First-principles data

crystal  space group  case  functional  result  observed
PtNiSi  P3m1  +3.6% uniaxial strain along [1-100]  r2SCAN  lattice constant a 3.948 Å; lattice constant c 6.168 Å; density 11.52 g/cm³; mean distance to the nearest neighbour 2.316 Å; shortest distance from Pt to its first shell of neighbours 2.381 Å; longest distance from Pt to its first shell of neighbours 2.857 Å  -
ScNbMoGa  Cmm2  -  r2SCAN  lattice constant a 4.727 Å; lattice constant b 4.734 Å; lattice constant c 6.288 Å; density 7.163 g/cm³; mean distance to the nearest neighbour 2.793 Å; mean distance from Sc to its 14 nearest neighbours 3.064 Å  -
trigonal Ge3SeTe2  P3m1, no. 156  under biaxial strain of -1.2% in the (0001) plane  HSE06  lattice constant a 4.049 Å; lattice constant c 10.89 Å; density 5.926 g/cm³; mean distance to the nearest neighbour 2.739 Å; shortest distance from Se to its first shell of neighbours 2.655 Å; longest distance from Se to its first shell of neighbours 3.157 Å  -
monoclinic CdZn3Se3Te  Cm, no. 8  +1.5% uniaxial strain parallel to [001]  HSE06  lattice constant a 15.58 Å; lattice constant b 4.140 Å; lattice constant c 7.358 Å; density 5.339 g/cm³; mean distance to the nearest neighbour 2.538 Å; shortest distance from Te to its first shell of neighbours 2.612 Å  -
trigonal Cu2Al3  P-3m1, no. 164  +1% uniaxial strain parallel to [11-20]  r2SCAN  lattice constant a 4.100 Å; lattice constant c 4.986 Å; density 4.727 g/cm³; mean distance to the nearest neighbour 2.456 Å; shortest distance from Cu to its first shell of neighbours 2.445 Å; longest distance from Cu to its first shell of neighbours 2.877 Å  unstrained Cu2Al3 (τ3, P-3m1): a = 4.106, c = 5.094 Å
orthorhombic ordered In0.8Ga0.2Sb  Imm2, no. 44  -  r2SCAN  lattice constant a 4.585 Å; lattice constant b 22.88 Å; lattice constant c 6.458 Å; density 5.577 g/cm³; mean distance to the nearest neighbour 2.767 Å; shortest distance from Sb to its first shell of neighbours 2.665 Å  -
TaMo7  Im-3m  -  r2SCAN  lattice constant a 6.334 Å; density 11.14 g/cm³; mean distance to the nearest neighbour 2.743 Å  -
hexagonal MoN2  P63/mmc, no. 194  at 2.5 GPa  r2SCAN  lattice constant a 2.907 Å; lattice constant c 7.715 Å; density 7.293 g/cm³; mean distance to the nearest neighbour 1.614 Å; shortest distance from Mo to its first shell of neighbours 2.086 Å; longest distance from Mo to its first shell of neighbours 2.086 Å  -
ScInN2  R-3m  at 4 GPa  PBEsol  lattice constant a 3.226 Å; lattice constant c 15.43 Å; density 6.727 g/cm³; mean distance to the nearest neighbour 2.245 Å; shortest distance from N to its first shell of neighbours 2.227 Å; longest distance from N to its first shell of neighbours 2.301 Å  -
monoclinic ScGaAl2N4  Pm, no. 6  at 8 GPa  r2SCAN  lattice constant a 4.987 Å; lattice constant b 3.184 Å; lattice constant c 5.608 Å; density 4.189 g/cm³; mean distance to the nearest neighbour 1.888 Å; shortest distance from Ga to its first shell of neighbours 1.924 Å  -
Pb2AlNbO6  P4/mmm  -  r2SCAN  lattice constant a 3.954 Å; lattice constant c 7.824 Å; density 8.559 g/cm³; mean distance to the nearest neighbour 2.087 Å  -
rhombohedral Mg2Cu3Ge  R-3m, no. 166  -  r2SCAN  lattice constant a 5.014 Å; lattice constant c 12.01 Å; density 5.940 g/cm³; mean distance to the nearest neighbour 2.614 Å  -
tetragonal Bi2OS2  P4/nmm, no. 129  under biaxial strain of +3% in the (110) plane  HSE06+D3  lattice constant a 3.969 Å; lattice constant c 14.39 Å; density 7.303 g/cm³; mean distance to the nearest neighbour 2.494 Å; shortest distance from S to its first shell of neighbours 2.503 Å; longest distance from S to its first shell of neighbours 2.890 Å  unstrained Bi2OS2 (P4/nmm): a = 3.961, c = 13.808 Å (powder XRD)
Y2IrSi  Amm2  -  r2SCAN  lattice constant a 3.935 Å; lattice constant b 4.200 Å; lattice constant c 10.64 Å; density 7.516 g/cm³; mean distance to the nearest neighbour 2.722 Å  -
θ-Al2O3  C2/m  -  r2SCAN  lattice constant a 11.79 Å; lattice constant b 2.909 Å; lattice constant c 5.619 Å; density 3.621 g/cm³; mean distance to the nearest neighbour 1.785 Å; β of the conventional cell 104.1 °  a = 11.795, b = 2.91, c = 5.621 Å (powder, diffraction structure refinement, on the paper's own axes), density 3.56 g/cm³ (θ, monoclinic)
tetragonal MgLa2Al7  P-4m2, no. 115  -  r2SCAN  lattice constant a 4.393 Å; lattice constant c 11.31 Å; density 3.735 g/cm³; mean distance to the nearest neighbour 2.765 Å  -